{"formula": "Y2AlGaO6", "sg": "R-3", "xc": "r²SCAN", "calculated E_gap [eV]": 5.49}
{"formula": "CaMgCr4O8", "sg": "F-43m", "xc": "GGA-PBEsol", "remark": "not the ground state", "calculated E_gap [eV]": 0.76}
{"formula": "(110)-oriented YPdGe surface", "sg": "F-43m", "case": "slab thickness = 4.5 Å", "xc": "GGA-PBE", "calculated E_gap [eV]": 0.00}
{"formula": "TaNbW2S8", "sg": "Pmm2", "xc": "GFN1-xTB (tight binding)", "calculated E_gap [eV]": 0.00}
{"formula": "KTiS2", "sg": "R-3m", "xc": "GGA-PBE", "calculated E_gap [eV]": 0.00}
{"formula": "Cs2GeCl6", "sg": "Fm-3m", "case": "(111) surface, 5.9 Å film", "xc": "HSE", "calculated E_gap [eV]": 3.87}
{"formula": "HfTiS2Se2", "sg": "P2/m", "case": "ultrathin sheet, 1 ML", "xc": "r²SCAN+D3(BJ)", "calculated E_gap [eV]": 0.19}
{"formula": "rock-salt ScS", "sg": "Fm-3m", "case": "(110) surface, 9.1 Å film", "lab value": "bulk ScS (Fm-3m): band gap 0 eV (a metal, no gap)", "xc": "GGA-PBEsol", "calculated E_gap [eV]": 0.00}
{"formula": "TiNbMn4", "sg": "P63mc", "xc": "GGA-PBEsol", "calculated E_gap [eV]": 0.00}
{"formula": "Cs2Pb2Cl3Br3", "sg": "Amm2", "lab value": "CsPbBr1.5Cl1.5 (alloy, Pnma): band gap 2.6 eV (diffuse reflectance)", "xc": "SCAN", "calculated E_gap [eV]": 2.33}
{"formula": "Cs2RbGa9", "sg": "I-4m2", "xc": "GGA-PBE", "remark": "doubtful: the gap is so narrow that the bands may be crossed or inverted", "calculated E_gap [eV]": 0.11}
{"formula": "Si3Ge5", "sg": "P-43m", "xc": "GGA-PBE", "calculated E_gap [eV]": 0.26}
{"formula": "InSbTe2Se", "case": "ultrathin sheet", "xc": "HSE", "calculated E_gap [eV]": 0.99}
{"formula": "(11-20)-oriented Li2TaSbO6 surface", "sg": "R-3", "case": "slab thickness = 7.8 Å", "xc": "GGA-PBE", "calculated E_gap [eV]": 2.05}
{"formula": "(100)-oriented ordered HgSe0.4Te0.6 surface", "sg": "C2", "case": "slab thickness = 15.4 Å", "xc": "revPBE", "calculated E_gap [eV]": 0.50}
{"formula": "(11-20)-oriented InAlO3 surface", "sg": "R3c", "case": "slab thickness = 7.8 Å", "xc": "GGA-PBE", "calculated E_gap [eV]": 1.72}